Computed values

* Li4BaN2 (I41/amd): PBEsol+D3 theoretical smallest direct gap 1.050 eV
* Ba2MgS2Br2 (I4/mmm), +2% biaxial strain in the (100) plane, other dimensions held: r²SCAN theoretical smallest direct gap 3.245 eV
* NaBaSrO6I (R3): CAM-B3LYP theoretical smallest direct gap 7.068 eV
* ordered Mg0.75Zn0.25O (P-6m2), +3% uniaxial strain along [11-20], other dimensions held: HSE06 theoretical smallest direct gap 4.393 eV
* ordered Li2ZrSe1.5S1.5 (Cm): PBEsol0+SOC theoretical smallest direct gap 2.434 eV
* Cd2SiO4 (C2/m): r2SCAN+rVV10 theoretical smallest direct gap 1.571 eV
* Y3Al2InN6 (C2/m), on the lattice of Y3Sc2InN6: HSE06 theoretical smallest direct gap 2.298 eV
* ScGaAlN3 (Imm2), -0.75% uniaxial strain along [010]: revPBE0 theoretical smallest direct gap 4.121 eV
* chalcopyrite CdGeP2 (I-42d): HISS theoretical smallest direct gap 2.246 eV [expt.: band gap 1.72 eV]
* ordered Mg0.75Cd0.25O (C2/m): DD-r2SCANH theoretical smallest direct gap 5.883 eV
* SrTeO4 (R-3m): GW (G0W0 from HSE06) theoretical smallest direct gap 3.236 eV
* CsK2RbAu2P2 (Pm): HSE06 theoretical smallest direct gap 1.500 eV
* Zn6ZrO8 (Fm-3m): B1WC theoretical smallest direct gap 2.641 eV
* Ag2CdTiS2Se2 (Fmm2): LDA theoretical smallest direct gap 0.810 eV
* ordered AlP0.8As0.2 (I-4), at 1.5 GPa: HSE06 theoretical smallest direct gap 2.648 eV
* LiNbO2 (P63/mmc), +3% uniaxial strain along [11-20], other dimensions held: MN12-SX theoretical smallest direct gap 2.237 eV
* γ-GaSe (R3m), +0.8% uniaxial strain along [11-20]: HSE06+D3 theoretical smallest direct gap 1.824 eV, energy relative to the unstrained cell 0.374 meV/atom, uniaxial stress, positive in tension 0.967 GPa [expt.: unstrained GaSe (R3m): band gap 2.0 eV]
* In3Ga4P6As (R3m), +3% biaxial strain in the (0001) plane: HSE06 theoretical smallest direct gap 1.137 eV, energy relative to the unstrained cell 20.22 meV/atom, mean in-plane stress, positive in tension 4.476 GPa
* Pb2CdSnSe4 (R3m): HSE06 theoretical smallest direct gap 0.658 eV
* chalcopyrite ZnGeP2 (I-42d): GGA-PBEsol theoretical smallest direct gap 1.242 eV [expt.: smallest direct gap 2.34 eV (chalcopyrite, 298 K, at Gamma)]
* Rb2SeBr4 (I4/mmm), -1% biaxial strain in the (110) plane: GGA-PBEsol theoretical smallest direct gap 1.848 eV
* RbNaS (F-43m): LDA theoretical smallest direct gap 2.301 eV
* ordered Sc0.25In0.5Al0.25N (I-4): M06-HF theoretical smallest direct gap 9.140 eV
* Cs2AgAuTiS4 (C222), at 2 GPa: HSE06 theoretical smallest direct gap 2.772 eV
* Mg2SiO4 (Fd-3m), +3% biaxial strain in the (110) plane, other dimensions held: GGA-PBEsol theoretical smallest direct gap 4.240 eV [expt.: unstrained Mg2SiO4 (forsterite, Pnma): band gap 8.8 eV]
* Sr3La2O6 (I4/mmm): HISS+SOC theoretical smallest direct gap 3.773 eV
* CdCN2 (I-42d): r²SCAN theoretical smallest direct gap 3.124 eV
* ordered Cu2Sn0.5Ge0.5S3 (Cm), +3% biaxial strain in the (100) plane, other dimensions held: HSE06 theoretical smallest direct gap 0.608 eV, energy relative to the unstrained cell 16.89 meV/atom, mean in-plane stress, positive in tension 4.275 GPa
* Bi3AsS2Se4 (Cm): HSEsol theoretical smallest direct gap 0.774 eV
* HgCd5Se2Te4 (P3m1): LC-ωPBE theoretical smallest direct gap 5.085 eV
* C2H3AgClN (P21/m): HSE06+D3(BJ) theoretical smallest direct gap 4.515 eV
* CsAcS2 (P63/mmc): r²SCAN theoretical smallest direct gap 3.204 eV